With r2SCAN, we obtain for a substitutional In impurity at the Cu site (In_Cu) (8-fold site) in orthorhombic Cu2SeTe (Pmm2) (1 in every 16 substituted) a N(E) within ~0.4 eV of EF of 0.360 states/eV per atom.

Calculations on cubic Si4GeC3 (P-43m) with PBE (remark: doubtful: it includes the strain energy of another functional's geometry) yield a ΔE_mix vs. F-43m SiGe and F-43m SiC of 423.6 meV per atom.

With r2SCAN, we obtain for monoclinic Mg3Zn3S2Se3Te (Pm) an atomic volume of 24.2 Å³/atom.

With vdW-DF, we obtain for the (001) surface of CoCuTe4 (P21/c) (9.5 Å film) a N(E) within ~0.2 eV of EF of 0.659 states/eV per atom.

With PBE+D3(BJ), we obtain for tetragonal YOI (P4/nmm) a static k value of 12.9.

Calculations on scheelite-type CaMoO4 with HSE06@PBE yield a theoretical widest gap in the density of states around EF of 5.197 eV and a theoretical energy separation between the highest filled and lowest empty states of 5.197 eV. Experiment gives CaMoO4 (I41/a) a band gap of 4.76 eV (single crystal, optical absorption edge).

Calculations on tetragonal PtAl (P4/mmm) with LDA yield a N(E) within ~0.2 eV of EF of 0.341 states/eV per atom and a Fermi-surface average of vF of 9.114 10⁵ m/s.

With LDA, we obtain for the (110) facet of B1 TaC (d_slab = 9.4 Å) a theoretical band gap Eg of 0.00 eV.